Computed values

Formula & Symmetry & System & Method & Remark & Average volume per atom [Å³/atom] & experiment \\
\hline
CaZn$_{2}$P$_{2}$ & P$\bar{3}$m1 & - & optB88-vdW & - & 19.2 & volume 19.31 Å³/atom (diffraction) \\
CdI2-type germanium diiodide & P$\bar{3}$m1 & - & B3LYP & it relaxed far from the starting structure & 63.8 & GeI2 (P-6m2): volume 32.94 Å³/atom (diffraction) \\
L12 Cu$_{3}$Au & Pm$\bar{3}$m & - & revTPSS & - & 12.8 & volume 13.08 Å³/atom (diffraction) \\
CuSe$_{3}$Br & Pmna & - & HSE06+D3 & - & 23.3 & volume 24.80 Å³/atom (diffraction) \\
Cu$_{2}$MnIn & Fm$\bar{3}$m & - & r2SCAN0 & - & 15.3 & volume 15.02 Å³/atom (diffraction) \\
spherocobaltite (cobalt carbonate) & - & - & revPBE+D3 & D3 may have made this false & 9.4 & volume 9.37 Å³/atom (diffraction) \\
antifluorite Li2Te & Fm-3m & - & r2SCAN+rVV10 & - & 22.7 & volume 22.93 Å³/atom (diffraction) \\
cementite (iron carbide) & Pnma & - & HSEsol & - & 9.8 & volume 9.68 Å³/atom (180 K, diffraction) \\
K3Mo10O30 & C2/m & - & rev-vdW-DF2 & - & 14.2 & volume 14.08 Å³/atom (diffraction) \\
rocksalt sodium bromide & Fm$\bar{3}$m & geometry: r2SCAN-rVV10 & AFQMC & in a supercell of 8 atoms, carried to the infinite crystal by the RPA & 25.9 & volume 26.64 Å³/atom (diffraction) \\
antimony trioxide & Fd$\bar{3}$m & - & HSE06+D3 & - & 16.5 & volume 17.10 Å³/atom (diffraction) \\
phase II cesium nitrate & - & - & PBE0 & - & 18.5 & volume 17.70 Å³/atom (diffraction) \\
beta-germanium nitride & - & - & PET-MAD (a learned potential that was trained on r2SCAN), at its own relaxed structure and not DFT's & - & 12.3 & - \\
mullite-type BiMn$_{2}$O$_{5}$ & - & - & PBE+D3 & - & 11.6 & volume 11.59 Å³/atom (diffraction) \\
HgF & I4/mmm & - & DFT (LDA) & - & 17.0 & volume 18.25 Å³/atom (diffraction) \\
empressite (AgTe) & - & - & optB88-vdW & it relaxed far from the starting structure & 26.9 & volume 25.74 Å³/atom (diffraction) \\